When the (001) orthorhombic scandium monosilicide surface (space group Pnma) (5.3 Å thick film) is calculated with WC, the work function φ is 3.71 eV. When a neutral Ga vacancy in Mg3Ag7Ga2 (space group I4/mmm) (24-atom cell) is calculated with HLE17, the density of states within about 0.4 eV of the Fermi energy is 0.285 states/eV per atom. When a tantalum-on-molybdenum substitution (site 2 of 2) in hexagonal Mo₃VS₆Se₂ (space group P-6m2) (on 1 of 9 sublattice sites) is calculated with r²SCAN+rVV10 (remark: doubtful: the moment doesn't fit the electron count, so bands are partly filled on this k-mesh), the total magnetization of the cell is 2.978 μB and the largest on-site spin moment is 1.037 μB. We ran r2SCAN on the neutral indium vacancy in orthorhombic ScZnIn₂ (space group Cmcm) (32-atom supercell) and found that its avg. 1NN radial relaxation around the defect (+ outward, − inward) is -0.066 Å and its maximum host-atom displacement is 0.181 Å. When a 2D slab of orthorhombic silver tricyanomethanide (space group Ima2) (1 layer thick) is calculated with HISS, the theoretical smallest direct gap is 5.322 eV and the hole effective mass (harmonic mean over directions) is 1.226 m0. We ran SevenNet-0+D3(BJ) (machine-learned potential) on triclinic Re₂SeTe₃ (space group P-1) and found that its bulk modulus B0 is 44 GPa. We ran LDA on neutral magnesium on the gold site (site 3 of 3) in tetragonal Sr₂MgAu₄Ge₃ (space group P-4m2) (30-atom supercell) and found that its density of states within about 0.4 eV of the Fermi energy is 0.404 states/eV per atom. When the (100) tetragonal Co₂AgCu surface (space group I4/mmm) (5.3 Å thick film) is calculated with r2SCAN, the E_surf is 1.59 J m-2. When a palladium-on-aluminum substitution (12-fold site) in epsilon-Fe₅Al₈ (on 1 of 16 sublattice sites) is calculated with r2SCAN, the density of states within about 0.4 eV of the Fermi energy is 0.496 states/eV per atom, the spin polarization P close to the Fermi level is -63.04 % and the largest on-site spin moment is 2.459 μB. We ran PET-OMat-S (machine-learned potential) on the (110) cubic KVCl₆ surface (space group F-43m) (17.0 Å thick film) and found that its E_surf is 0.01 J m-2. We ran r²SCAN+rVV10 on the neutral tellurium self-interstitial in cubic Co₂PtTe₄ (space group Fd-3m) (28-atom supercell) and found that its density of states within about 0.4 eV of the Fermi energy is 0.382 states/eV per atom. When rhombohedral Ba₂AuP (space group R3m) is calculated with SevenNet-0 (machine-learned potential), the stiffness matrix element C44 is 12.10 GPa, the ν (Hill average) is 0.281, the longitudinal sound velocity vl (polycrystalline) is 2.627 km/s, the polycrystalline shear wave velocity is 1.451 km/s and the Debye temperature from elastic constants is 142.1 K. When a hafnium-on-yttrium substitution (6-fold site) in hexagonal Y₃InN₂ (space group P6₃/mmc) (on 1 of 18 sublattice sites) is calculated with PBEsol (remark: doubtful), the density of states within about 0.4 eV of the Fermi energy is 0.417 states/eV per atom. We ran HSE06 on monoclinic CuAg₃Cd₂Sn₂Se₈ (space group C2) (remark: doubtful: it includes the strain energy of another functional's geometry) and found that its energy of mixing ΔE_mix (reference states: Cu₂CdSnSe₄ and Ag₂CdSnSe₄, both in space group I-42m) is 3.506 meV atom⁻¹. When the neutral fluorine vacancy in a sheet of Ti₂CF₂ (45-atom host supercell, chemical potentials taken from the elemental phases) is calculated with LDA (remark: doubtful: it includes the strain energy of another functional's geometry), the defect formation energy is 5.77 eV. We ran r²SCAN+SOC on the (100) tetragonal La₂Pd₄P₃ surface (space group I-4m2) (4.2 Å thick film) and found that its work function φ is 3.88 eV. When the (100) orthorhombic Pb₅S₃SeTe surface (space group Imm2) (6.4 Å thick film) is calculated with HISS+SOC (remark: doubtful), the work function φ is 4.72 eV. We ran PBEsol on the neutral silver vacancy in tetragonal YPtAg₂ (space group I4/mmm) (36-atom supercell) and found that its density of states within about 0.4 eV of the Fermi energy is 0.302 states/eV per atom. When trigonal Fr₂ThI₆ (space group P-3m1) is calculated with HSE06, the enthalpy of formation is -1.66 eV per atom. We ran PET-OMat-S (machine-learned potential) on tetragonal Ca₂AuGa (space group P4/mmm) and found that its lowest ω_opt(Γ) (< 0 if imaginary) is 78.27 1/cm. We ran PET-OMat-S+D3(BJ) (machine-learned potential) on a nitrogen-on-carbon substitution in triclinic RbC₂O₂ (space group P-1) (on 1 of 12 sublattice sites) (remark: doubtful: it relaxed to a cell whose proportions differ from the given one's by over 8%) and found that its substitutional energy is 1.16 eV. We ran TM on Ga substituting for Si in Lu2SiO5 (space group P21/c) (1 in 4) and found that its total magnetization of the cell is 1 μB and its largest on-site spin moment is 0.432 μB. When the (100) tetragonal CaPd₂GaGe surface (space group P4/nmm) (4.2 Å thick film) is calculated with r2SCAN, the average distance from each atom to its closest neighbor is 2.552 Å, the z_max − z_min of the slab's atomic positions is 2.623 Å and the shortest interatomic contact is 2.421 Å. We ran r2SCAN on tetragonal FePt₃ (space group I4/mmm) and found that its cell volume per atom is 14.7 Å3/atom. In experiments on FePt3 (Pm-3m), the volume is 14.42 Å³/atom (diffraction).